ordered Ge0.25Si0.75O2 (C2), +1% biaxial strain in the (001) plane / SevenNet-l3i5 (machine-learned potential) / strain energy per atom 0.506 meV per atom / mean biaxial stress (tension positive) 0.548 GPa
W2In2GaC (Amm2) / LAK / density of electronic states g(E) within roughly 0.2 eV on either side of the Fermi level 0.458 states/eV per atom
YSc2N3 (C2/m), C2/m order with 44% unlike pairs / r2SCAN (remark: doubtful: it includes the strain energy of another functional's geometry) / formation energy per atom -2.10 eV per atom
TaMoS4 (P-6m2) / rev-vdW-DF2 / atomic volume 18.6 A^3/atom
AgInPCl (P-6m2), at 2 GPa / rVV10 / atomic volume 25.6 A^3/atom
Zn6SSe3Te2 (P3m1), at 3 GPa / PW91 / hole effective mass m_h* harmonically averaged over directions 0.235 m₀
Sn2CGe (R3m) / PBE / atomic volume 20.8 A^3/atom
HfAsI (P3m1) / PET-OMAD-S+D3(BJ) (machine-learned potential) / bulk modulus B 37 GPa
ScNbP2Cl2 (Pm) / PBE+D3(BJ) / atomic volume 18.1 A^3/atom
ordered PbZr0.5Ti0.5O3 (P4mm), -1% uniaxial strain along [110] / PBE / conduction-band effective mass 0.94 m₀
Ag2In4Sn (I4mm), +2.4% biaxial strain in the (100) plane / SevenNet-0 (machine-learned potential) / atomic volume 24.7 A^3/atom
Mg2TlGa (F-43m) / PBE / formation energy per atom 0.05 eV per atom
RuCo5O8 (Cm) / r2SCAN / net magnetization 0.06 μB/atom
TiTaNbC3 (P-3m1), P-3m1 order with 33% unlike pairs / PET-OMat-S (machine-learned potential) / bulk modulus B 279 GPa
VTaNb2N4 (P-6m2), P-6m2 order with 9% unlike pairs / PET-OMat-S (machine-learned potential) / G_H 209.7 GPa / VRH-averaged elastic modulus E 515.8 GPa / maximum phonon frequency at Γ (simulation cell) 659.7 cm⁻¹ / E − E(P3m1 order, 9% unlike pairs) 0.421 meV per atom / VRH Poisson's ratio 0.230 / longitudinal wave velocity of the polycrystalline aggregate 7.986 km s⁻¹
ordered Mg0.625Hg0.375S0.5Se0.5 (R3m), +3% biaxial strain in the (0001) plane / PBE / lattice strain Δd/d_0 of the (0001) planes -2.295 %
MnNiAsBr (P3m1), at 16 GPa / PBE / calculated E_g 0.00 eV
VWO4 (Cmmm), on the lattice of NbWO4 / PBE / net magnetization 0.35 μB/atom
NaCl-type SnSe, +2% biaxial strain in the (001) plane / PET-OMat-S (machine-learned potential) / strain energy per atom 8.113 meV per atom / mean biaxial stress (tension positive) 2.221 GPa
ordered Ge0.25Si0.75 (Fmm2), -2% biaxial strain in the (100) plane / PBE / a 3.954 angstrom / lattice parameter b 9.342 angstrom / lattice parameter c 9.455 angstrom / mass per unit volume 2.984 g/cm³ / mean nearest-neighbour distance 2.366 angstrom / minimum first-shell coordination distance d_min of Ge 2.394 angstrom
CsCu2Br3 (Cmcm) / PBEsol / calculated smallest direct gap 1.737 eV [experimental value: optical gap 3.89 eV (powder, photoluminescence excitation peak at room temperature)]
KAuS (Cmcm), -2.4% uniaxial strain along [001] / PBEsol / hole effective mass m_h* harmonically averaged over directions 0.831 m₀
AlB6N7 (Fmm2) / r2SCAN+D3(BJ) / calculated E_g 3.72 eV
rhombohedral GeTe / rVV10 / bulk modulus B 33 GPa [experimental value: bulk modulus 38.7 GPa (rhombohedral, ceramic, 300 K, derived from ultrasonic sound velocities)]